According to GGA-PBE, rock-salt NaCl in Fm-3m (at 4 GPa) has an electron effective mass of 0.39 electron masses. At the GGA-PBE level, rock-salt KCl in Fm-3m shows a bulk modulus of 17 GPa. When KCl (Fm-3m) is measured, the bulk modulus is 17.5 GPa (rocksalt, 298 K, isothermal, from compiled compressibilities). At the GGA-PBEsol level, Ca<sub>3</sub>PCl<sub>3</sub> in Pm-3m shows a lowest optical phonon at the zone centre (negative if imaginary) of 67.92 cm⁻¹, a mean lattice thermal conductivity at 300 K of 3.785 W/(m K) and a mean lattice thermal conductivity at 300 K with a single isotope of each element of 3.844 W/(m K). At the PET-OMat-S+D3(BJ) (machine-learned potential) level, wurtzite boron phosphide (pressure: 1.5 GPa) (remark: without LO-TO splitting) shows a highest zone-center phonon of 827 cm⁻¹. In the lab, BP (zinc blende, F-43m) at ambient pressure shows a highest zone-centre phonon of 794 cm⁻¹ (300 K, Raman scattering). At the DFT-LDA level, beta-sodium azide shows a calculated smallest direct gap of 4.109 eV. At the DFT-LDA level, D022 titanium trialuminide shows a lowest optical phonon at the zone centre (negative if imaginary) of 204.7 cm⁻¹. According to PET-OMat-S (machine-learned potential), NbGe<sub>3</sub> in I4/mmm (remark: doubtful: the cell is unstable against strain in DFT) has an elastic constant C11 of 72.75 GPa, an elastic constant C12 of 149.2 GPa, an elastic constant C13 of 59.98 GPa, an elastic constant C33 of 142.5 GPa and an elastic constant C44 of -25.95 GPa. According to GGA-PBE, TiCuAl<sub>2</sub> in P4/mmm has a density of states within about 0.2 eV of the Fermi level of 0.558 states/eV per atom and a mean Fermi velocity of 3.684 10⁵ m/s.